Calculated properties

crystal & space group & case & method & remark & result & measured \\
\hline
EuSrTi$_{2}$O$_{6}$ & I-42m & ε$_{biax}$ = -1% in the (100) plane & DFT-PBEsol & doubtful & electronic density of states near the Fermi level (within about 0.2 eV) 0.572 states/eV per atom; spin polarisation near the Fermi level 68.33 % & - \\
rhombohedral antimony & - & - & DFT-r2SCAN & doubtful & electronic density of states near the Fermi level (within about 0.2 eV) 0.058 states/eV per atom & - \\
WAl$_{3}$ & I4/mmm & - & DFT-PBE & - & electronic density of states near the Fermi level (within about 0.2 eV) 0.678 states/eV per atom; mean magnitude of the group velocity on the Fermi surface 3.998 10⁵ m/s & - \\
MnCo$_{3}$ & Pm-3m & - & r²SCAN+rVV10 & - & electronic density of states near the Fermi level (within about 0.2 eV) 0.755 states/eV per atom; mean magnitude of the group velocity on the Fermi surface 3.239 10⁵ m/s; spin polarisation near the Fermi level -60.04 %; max. atomic spin moment m$_{s}$ 3.519 μ_B & Co0.75Mn0.25 (alloy, Fm-3m): ordered moment 0.6 μB (for Co, average moment) \\
SiGe$_{2}$ & Pnnm & - & DFT-PBE & - & electronic density of states near the Fermi level (within about 0.2 eV) 0.338 states/eV per atom & - \\
TiNbCu$_{2}$ & Pmm2 & - & optB86b-vdW & - & electronic density of states near the Fermi level (within about 0.2 eV) 0.730 states/eV per atom; mean magnitude of the group velocity on the Fermi surface 3.810 10⁵ m/s & - \\
Au4N3Br2Cl & C2 & +3% uniaxial strain along [100], other dimensions held & DFT-PBE & doubtful & electronic density of states near the Fermi level (within about 0.2 eV) 0.311 states/eV per atom & - \\
lead iron tantalate & P4/mmm & +2.4% equibiaxial strain in (001), other strain components zero & DFT (LDA) & not the ground state & electronic density of states near the Fermi level (within about 0.2 eV) 0.314 states/eV per atom; spin polarisation near the Fermi level -46.49 %; max. atomic spin moment m$_{s}$ 3.251 μ_B & unstrained Pb2FeTaO6 (alloy, R3m): ordered moment 3.08 μB (for Fe, 10 K, neutron powder diffraction) \\
ZnSn & I-4m2 & - & DFT-PBE & - & electronic density of states near the Fermi level (within about 0.2 eV) 0.536 states/eV per atom; mean magnitude of the group velocity on the Fermi surface 11.79 10⁵ m/s & - \\
zirconium ditelluride & - & 2D sheet & DFT-PBE & - & electronic density of states near the Fermi level (within about 0.2 eV) 0.297 states/eV per atom; average in-plane Young's modulus of the sheet 40.75 N/m & - \\
RuPt$_{3}$GeSi$_{3}$ & Pm & - & PW91 & - & electronic density of states near the Fermi level (within about 0.2 eV) 0.218 states/eV per atom & - \\
thallium & Fm-3m & - & WC & - & electronic density of states near the Fermi level (within about 0.2 eV) 0.545 states/eV per atom; mean magnitude of the group velocity on the Fermi surface 11.54 10⁵ m/s & - \\